Calculated properties

Cd3 Mg1 O8 Zn4 [P3m1]; CHGNet 0.3.0 (machine-learned potential); volume: 14.1 Å³/atom
Bi8 Te9 [R-3m], (0001) plane strained biaxially by +2.25%; PET-MAD-S 1.6+D3(BJ) (machine-learned potential); volume: 35.3 Å³/atom [expt.: unstrained Bi8 Te9 (R-3m): volume 34.02 Å³/atom (diffraction)]
wurtzite CdTe [P63mc]; PET-MAD-S 1.6 (machine-learned potential); volume: 35.2 Å³/atom [expt.: CdTe (F-43m): volume 34.01 Å³/atom (diffraction)]
Ag1 Au1 Cd2 [Fm-3m]; GGA-PBEsol; volume: 18.2 Å³/atom [expt.: volume 18.35 Å³/atom (diffraction)]